DFT results

Within r2SCAN, Na3AgO2 (sodium silver oxide) (space group Ibam, no. 72) is found to have a cell volume per atom of 14.4 A^3/atom. When it is measured, the volume is 14.74 Å³/atom (diffraction).
intermetallic ThFe2Al10 (space group Cmcm, no. 63) was studied in r2SCAN, where its cell volume per atom equals 15.7 A^3/atom.
In3Se2 (indium selenide) (space group R-3m, no. 166) was studied in r2SCAN, where its cell volume per atom equals 28.5 A^3/atom.
Ge2S3 (space group C2/m, no. 12) was studied in r²SCAN+rVV10, where its cell volume per atom equals 25.9 A^3/atom.
Within r²SCAN+rVV10, intermetallic Ca2PrZn (space group I4/mmm, no. 139) is found to have a cell volume per atom of 32.6 A^3/atom.
Within r2SCAN, orthorhombic MnNiGe is found to have a cell volume per atom of 13.2 A^3/atom.
Within r²SCAN0, Ca5Al6O14 (space group Cmc21) is found to have a cell volume per atom of 12.6 A^3/atom. Experimentally, Ca5Al6O14 (Cmc21) has a volume of 12.70 Å³/atom (diffraction).
Within r2SCAN, Ba4PdO6 (space group R-3c) is found to have a cell volume per atom of 17.4 A^3/atom.